{"compound": "MgAg2SiS4", "space_group": "I-4", "system": "neutral Si-on-S antisite, 32-atom cell, from the pure elements", "method": "DFT (PBEsol)", "formation energy E_f [eV]": 3.57}
{"compound": "NiZn", "system": "(110) film, about 8 Å thick", "method": "MS2", "work function [eV]": 4.63}
{"compound": "ScAl2InO6", "space_group": "Cm", "method": "SCAN", "ΔH_f [eV atom⁻¹]": -3.01}
{"compound": "rutile TiO2", "space_group": "P42/mnm", "system": "(001) surface, 4.4 Å film", "method": "revPBE", "calculated minimum vertical band gap [eV]": 1.480, "measured": "bulk TiO2 (rutile, P42/mnm): smallest direct gap = 3.2 eV"}
{"compound": "Ba2SnTiO6", "space_group": "P4/mmm", "method": "DFT (PBEsol)", "bulk modulus B [GPa]": 164}
{"compound": "In2GaAl3N6", "space_group": "Cm", "system": "C(N) (next to 3 Al and 1 In), 1 in 18", "method": "SevenNet-l3i5 (machine-learned potential)", "substitution energy [eV]": 3.43}
{"compound": "(11-20)-oriented Ce2NAs surface", "space_group": "R-3m", "system": "3.8 Å film", "method": "DFT (PBEsol)", "specific surface energy [J/m^2]": 1.06}
{"compound": "InGaSeTe", "space_group": "C2", "method": "DFT (PBEsol)", "calculated electronic band gap [eV]": 0.36}
{"compound": "(010)-oriented ordered Ta0.25Nb0.75O2 surface", "space_group": "Cmmm", "system": "3.5 Å film", "method": "DFT-LDA", "remark": "doubtful: it includes the strain energy of another functional's geometry", "specific surface energy [J/m^2]": 1.58}
{"compound": "CsRbLiInCl6", "space_group": "R3m", "method": "SevenNet-0 (machine-learned potential)", "V/N [A^3/atom]": 28.9}
{"compound": "ordered CrCl1.5Br1.5", "system": "atomically thin sheet", "method": "RPBE+U", "remark": "doubtful", "conduction-band effective mass [m_e]": 6.67}
{"compound": "Ga3BAs4", "space_group": "P-43m", "method": "DFT-LDA", "conduction-band effective mass [m_e]": 0.24}
{"compound": "AuCrS2", "space_group": "R-3m", "method": "r2SCAN meta-GGA", "calculated largest gap near E_F [eV]": 0.987, "calculated energy separation between the highest filled and lowest empty states [eV]": 0.987}
{"compound": "Li2ZnOSe", "space_group": "P4/mmm", "system": "Se(Zn)⁰, 40-atom cell, from the pure elements", "method": "vdW-DF-cx", "remark": "doubtful: it includes the strain energy of another functional's geometry", "formation energy E_f [eV]": 2.46}
{"compound": "(11-20)-oriented zirconium mononitride surface", "space_group": "P6_3/mmc", "system": "11.1 Å film", "method": "DFT (PBEsol)", "work function [eV]": 3.74, "measured": "ZrN (Fm-3m): work function = 3.9 eV"}
{"compound": "(001)-oriented Co2SbAsS2 surface", "space_group": "P2_1", "system": "11.5 Å film", "method": "PW91", "remark": "doubtful: it includes the strain energy of another functional's geometry", "specific surface energy [J/m^2]": 0.86}
{"compound": "L10 PtPd", "system": "under -0.5% of biaxial strain in the (001) plane", "method": "DFT (PBEsol)", "remark": "doubtful", "density of states within about 0.4 eV of the Fermi energy [states/eV per atom]": 1.499}
{"compound": "2H delafossite copper gallium oxide", "system": "V(Ga)⁰, under -1% of biaxial strain in the (0001) plane, 32-atom cell", "method": "DFT (PBE)", "calculated largest gap near E_F [eV]": 1.000, "calculated energy separation between the highest filled and lowest empty states [eV]": 0.000, "measured": "undoped CuGaO2 (delafossite): optical gap = 3.6 eV (direct absorption edge)"}
{"compound": "YLuS3", "space_group": "R32", "method": "MACE-MPA-0 (machine-learned potential)", "shear modulus (VRH average) [GPa]": 27.02, "Young's modulus (Voigt–Reuss–Hill average) [GPa]": 71.76, "stiffness matrix element C11 [GPa]": 104.6, "stiffness matrix element C12 [GPa]": 59.16, "stiffness matrix element C13 [GPa]": 50.80, "stiffness matrix element C33 [GPa]": 96.37}
{"compound": "Yb4SO3", "space_group": "Pm-3m", "method": "DFT (PBE)", "ε_∞ (isotropic average)": 4.478, "n_∞ (orientational average)": 2.116, "birefringence n_∥ − n_⊥ relative to the optic axis": 0.000}
{"compound": "(110)-oriented magnesia surface", "system": "18.0 Å film", "method": "DFT-LDA", "calculated minimum vertical band gap [eV]": 2.243, "measured": "bulk MgO (Fm-3m): band gap = 7.8 eV (direct)"}
{"compound": "L11 PtCu", "space_group": "R-3m", "system": "Ag(Pt), 25% Ag", "method": "revPBE", "density of states within about 0.4 eV of the Fermi energy [states/eV per atom]": 0.462}
{"compound": "(11-20)-oriented ordered GaP0.2As0.8 surface", "space_group": "R3m", "system": "8.1 Å film", "method": "DFT-LDA", "CBM depth below vacuum [eV]": 4.07}
{"compound": "boron nitride", "space_group": "P-6m2", "system": "atomically thin sheet, 2 layers", "method": "DFT-LDA", "calculated minimum vertical band gap [eV]": 4.374, "measured": "BN (hexagonal (layered), P63/mmc): smallest direct gap = 6.42 eV (film, 300 K, photocurrent excitation spectroscopy)"}